Computed values

Crystal & Space group & Case & Theory & Result & expt. \\
\hline
C14 ScOs$_2$ & - & - & GGA-PBE & magnetization M 0.00 μB/atom & - \\
LaNi$_{12}$B$_6$ & Cmc2$_1$ & - & HSE06+D3 & E$_{form}$ -0.38 eV per atom & - \\
PbVO3Cl & Pnma & on the r2SCAN+rVV10 structure & TASK & calculated band gap 2.71 eV & band gap = 2.25 eV (powder, diffuse reflectance) \\
Ta$_5$Ge$_3$ & I4/mcm & - & revPBE & E$_{form}$ -0.34 eV per atom & - \\